Computed values

| crystal | symmetry | system | experiment | method | volume [Å3/atom] |
|---|---|---|---|---|---|
| PdNb2Si2 | Immm | -1.5% uniaxial strain along [100] | - | DFT-PBEsol | 15 |
| Ag3In3TeSe5 | Cm | - | - | DFT-PBEsol | 22 |
| KRbCsSb | F-43m | - | - | DFT-r2SCAN | 42 |
| CuCo3 | I4/mmm | - | - | HSE03 | 12 |
| Zn3AlP2 | C2/m | - | - | DFT-PBEsol | 16 |
| AuKSe2 | P4/mbm | - | volume 27.16 Å³/atom (diffraction) | optB88-vdW | 27 |
| KRbAs2F8 | C2 | - | - | DFT-r2SCAN | 18 |
| YScIn2N4 | P4/mmm | - | - | DFT-r2SCAN | 13 |
| θ-CuAl2 | - | - | volume 14.96 Å³/atom (diffraction) | optB86b-vdW | 15 |
| Cu2BaO2 | I4_1/amd | - | volume 16.48 Å³/atom (diffraction) | DFT (LDA) | 16 |
| NaTlAg2Te2 | P-3m1 | - | - | TM | 26 |
| NiGe2 (nickel digermanide) | Pnnm | - | - | DFT-PBEsol | 15 |
| InGaAl2P2Sb2 | P2 | -1.2% biaxial strain in the (001) plane | - | PET-OMat-S (machine-learned potential) | 26 |
| Pt2ZrSr | P4/mmm | - | - | PET-OMat-S (machine-learned potential) | 22 |
| Ga2Li2ScCa | P-3m1 | +4.5% biaxial strain in the (0001) plane | - | DFT (LDA) | 21 |
| Cu5Si | P-62m | -1% uniaxial strain along [11-20] | - | DFT-r2SCAN | 11 |
| CuNiIr | I4mm | at 5 GPa | - | DFT-PBEsol | 12 |
| Al2Ga2B3P7 | Imm2 | - | - | DFT-r2SCAN | 16 |
| Ru5Pt | P-6m2 | - | - | r²SCAN+rVV10 | 14 |
| Mg4SiGeO8 | P3m1 | - | - | DFT-r2SCAN | 11 |
| InBiPb2S5 | Cmc2_1 | - | - | r²SCAN+rVV10 | 25 |
| AlCuPtTi | F-43m | - | - | r²SCAN+rVV10 | 14 |
| CoTa4P | I422 | - | - | PET-OMat-S (machine-learned potential) | 16 |
| Pb2SSe | I4_1/amd | at 3 GPa | - | SevenNet-l3i5 (machine-learned potential) | 27 |